First-principles data

At the r2SCAN+U level, tetragonal FeMn2NaO4 in I-42m, #121 shows a heat of formation of -1.87 eV atom⁻¹.

At the DFT (PBE) level, orthorhombic GeSi2Se4S2 in Fdd2, #43 shows a total magnetic moment per atom of 0.00 μB/atom.

At the r2SCAN+D4 level, Nb3SeBr5 in P-1 (no spin) shows a computed direct gap Eg^dir of 0.64 eV.

According to HSE06 hybrid DFT, orthorhombic AlHoO3 (remark: 4f levels left out) has a computed bandgap energy of 7.65 eV.

According to r2SCAN meta-GGA, orthorhombic AlSc in Cmcm, #63 has a total magnetic moment per atom of 0.21 μB/atom.

According to DFT (PBE), hexagonal Be3SrO4 in P-62c, #190 (treated as non-magnetic) has a mean atomic volume of 10.4 Å³ per atom. Measurements on Be3SrO4 (P-62c) find a volume of 10.21 Å³/atom (diffraction).

According to r2SCAN meta-GGA, orthorhombic InY2As in Pmmn, #59 has a heat of formation of -1.19 eV atom⁻¹.

At the r2SCAN meta-GGA level, VCo2B6 in P6/mmm shows a computed bandgap energy of 0.00 eV.

At the DFT (PBE) level, scheelite NbLuO4 shows a total magnetic moment per atom of 0.00 μB/atom.

According to r2SCAN meta-GGA, CsLiCd3O4 in P21/m has a r2SCAN-calculated ε_inf of 4.69.

According to r2SCAN meta-GGA, tetragonal TlIrGe4 in I4/mcm, #140 has a heat of formation of 0.03 eV atom⁻¹.

At the r2SCAN+U level, HgFe2NbO6 in Immm shows a density of 4.38 g/cm³ and an energy above the convex hull of competing phases of 79 meV per atom.

At the r2SCAN meta-GGA level, cubic Cs2TeF6 in Fm-3m, #225 shows a rigidity modulus of 5 GPa and an E of 14 GPa.

At the r2SCAN meta-GGA level, monoclinic CuSi2P3 in Cc, #9 shows a heat of formation of -0.28 eV atom⁻¹.

At the r2SCAN meta-GGA level, tetragonal Pt2GdGe2 in P4/nmm, #129 shows a total magnetic moment per atom of 0.00 μB/atom.

According to r2SCAN meta-GGA, orthorhombic SnFeMn3As in Pmm2, #25 has a highest magnetic moment on any atom of 4.05 Bohr magnetons, a saturation magnetic polarisation Js of 0.69 T, an abs(P(EF)) of 4 % and an energy gain of the FM state over the most stable alternative spin configuration of -58 meV per magnetic atom.

According to DFT (PBE), rock-salt CaS has a density of 2.57 g/cm³, an energy above the convex hull of competing phases of -1149 meV per atom and an E_coh per atom of 4.65 eV atom⁻¹. Experimentally, it has a density of 2.59 g/cm³ (oldhamite, cubic) and a cohesive energy of 4.85 eV per atom (rock-salt).

According to r2SCAN+rVV10, RhPtAg2Zn4 in P4/mmm has a mean atomic volume of 14.4 Å³ per atom.

At the r2SCAN meta-GGA level, Ca3Lu2C7 in I4/mmm shows a total magnetic moment per atom of 0.00 μB/atom.

At the r2SCAN+rVV10 level, monoclinic CuH2F4 in P21/c, #14 shows a computed bandgap energy of 1.37 eV.

At the r2SCAN+rVV10 level, tetragonal UKOF5 in I4mm, #107 shows a density of 3.18 g/cm³, an energy above the convex hull of competing phases of 75 meV per atom and an E_coh per atom of 5.17 eV atom⁻¹.

At the r2SCAN meta-GGA level, rhombohedral NdRbO2 in R-3m, #166 shows a density of 5.75 g/cm³ and an energy above the convex hull of competing phases of -109 meV per atom.

According to HSE06 hybrid DFT, monoclinic InBiTl2O4 in C2/c, #15 has a computed bandgap energy of 1.91 eV.

At the HSE06 hybrid DFT level, orthorhombic K2O2 in Cmce, #64 shows a total magnetic moment per atom of 0.00 μB/atom.

According to r2SCAN meta-GGA, orthorhombic CrLuSe3 in Cmcm, #63 has a CBM spin splitting of 0.17 eV.

According to r2SCAN meta-GGA, monoclinic V2MgO6 in C2/c, #15 has a total magnetic moment per atom of 0.00 μB/atom.

According to HSEsol, BaMg5As4 in I-4m2 has a heat of formation of -0.87 eV atom⁻¹.

According to r2SCAN+D4, orthorhombic AlOCl in Pmmn, #59 has a density of 2.93 g/cm³ and an energy above the convex hull of competing phases of 6 meV per atom. In experiments on it, the density is 2.6 g/cm³ (powder, X-ray density, X-ray diffraction).

At the HSE06 hybrid DFT level, lithium azide (LiN3) in C2/m shows a computed direct gap Eg^dir of 5.60 eV, a density of 1.84 g/cm³ and an energy above the convex hull of competing phases of 89 meV per atom. In the lab, it shows a density of 1.83 g/cm³ (monoclinic).

At the DFT (PBE) level, trigonal Li9Si2B2 in P-3m1, #164 shows a heat of formation of -0.14 eV atom⁻¹.

At the r2SCAN meta-GGA level, CsTl3F4 in Pm shows a mean atomic volume of 23.9 Å³ per atom.

According to an optimally tuned hybrid (PBE-based), trigonal LiKSb2O6 in P-31m, #162 has a tuned short-range exact-exchange mixing parameter of 26.7 % and a Wannier spread Ω of the orbital used for tuning of 0.88 Å².